Simulation summary

Vashishta (force field) gives indium(III) phosphide (shear strain of +1.2% between the [110] and [001] directions) (remark: without LO-TO splitting) a highest zone-center phonon of 322 cm⁻¹. Measurements on unstrained InP (zincblende, F-43m) find a highest zone-centre phonon of 308.2 cm⁻¹ (4.2 K, quoted from earlier work).
PBEsol+U predicts that NiMgO2 (space group R-3m) has a magnetic moment of 0.50 μB per atom.
LDA predicts that ordered Ge0.125Si0.875 (space group P-43m) (remark: without LO-TO splitting) has a highest zone-center phonon of 501 cm⁻¹.
PBE+U gives LiMnRhO4 (space group Imma) a magnetic moment of 0.43 μB per atom.
PET-MAD-S 1.6 (machine-learned potential) predicts that Sn2CGe (space group R3m) has a volume of 21.9 Å³ per atom.
TPSS predicts that MnHgSSe (space group Cm) has a calculated band gap of 0.35 eV.
r²SCAN+D3(BJ) predicts that Lu4AlNbO10 (space group Cc) (+4.5% biaxial strain in the (001) plane) has a calculated band gap of 4.09 eV.
r²SCAN predicts that a 2D slab of bismuth(III) sulfide (with the lattice vectors of Bi2Se3) has an electron effective mass of 0.16 electron masses.
PBE gives HfTiCN (space group R3m) (uniaxial strain ε = +3.6% along [0001]) a density of states within about 0.2 eV of the Fermi level of 0.317 states/eV per atom, a mean Fermi velocity of 6.300 10⁵ m/s, an energy relative to the unstrained cell of 18.35 meV/atom and a uniaxial stress, positive in tension of 14.95 GPa.
PBEsol gives ordered GaP0.5As0.5 (space group P3m1) ((0001) plane strained biaxially by +2.4%, remaining dimensions unchanged) a calculated band gap of 0.52 eV. Measurements on unstrained GaP0.5As0.5 (alloy, F-43m) find a band gap of 2.0 eV (300 K).
r²SCAN predicts that ordered Tl3Si0.5Ge0.5F7 (space group Cmmm) (P = 4.5 GPa) has a lattice constant a of 10.75 Å, a lattice constant b of 10.78 Å, a lattice constant c of 5.796 Å, a density of 7.877 g/cm³, a mean distance to the nearest neighbour of 2.103 Å and a shortest distance from Si to its first shell of neighbours of 1.691 Å.
PBE gives MnSbSe2I (space group C2/m) (ferromagnetic configuration) a largest spin moment on one atom of 4.316 μB.
PBEsol predicts that a 2D slab of SnTaTe4 (+1% in-plane biaxial strain) has a work function of 5.02 eV.
PBEsol gives delafossite copper indium oxide (ε_biax = -3% in the (0001) plane) a strain normal to the (0001) plane of 1.949 %.
MACE-MPA-0 (machine-learned potential) predicts that hcp iron (space group P63/mmc) has a lowest optical phonon at the zone centre (negative if imaginary) of 163.6 cm⁻¹.
MACE-MPA-0 (machine-learned potential) predicts that Sc3LaO6 (space group P3m1) has a volume of 12.6 Å³ per atom.
LDA predicts that a sheet of InScSTe2 (-2% biaxial strain in its plane) has an energy relative to the unstrained cell of 8.399 meV/atom and a mean in-plane stress, positive in tension of -2.263 N/m.
vdW-DF-cx gives a 2D slab of gallium(II) selenide a calculated smallest direct gap of 2.184 eV.
r²SCAN+rVV10 gives Ta3ZrSi4 (space group Pmm2) (remark: doubtful: it includes the strain energy of another functional's geometry) a formation energy of -0.30 eV per atom.
PBE predicts that Pt2YKAs2 (space group Pmm2) has a density of states within about 0.2 eV of the Fermi level of 0.483 states/eV per atom.
WC predicts that ordered AlTa0.5Nb0.5O4 (space group Cm) ((001) plane strained biaxially by +1.5%, remaining dimensions unchanged) has an electron effective mass of 1.54 electron masses.
GFN1-xTB (tight binding) gives W3ZrS4Se4 (space group P-6m2) (+2.4% biaxial strain in the (0001) plane) (remark: doubtful: it relaxed to a cell whose proportions differ from the given one's by over 8%) a volume of 19.8 Å³ per atom.
GFN1-xTB (tight binding) predicts that ordered Mo0.5W0.5S2 (space group P-6m2) ((0001) plane strained biaxially by +1.6%, remaining dimensions unchanged) (remark: doubtful: it relaxed to a cell whose proportions differ from the given one's by over 8%) has a hole mass (harmonic mean over directions) of 0.699 m_e, an energy relative to the unstrained cell of 5.918 meV/atom and a mean in-plane stress, positive in tension of 3.305 GPa.
PBEsol predicts that Al2Ga2B3As7 (space group I-4m2) (remark: doubtful) has a mean electronic relative permittivity of 12.55 and a long-wavelength refractive index (mean over directions) of 3.542.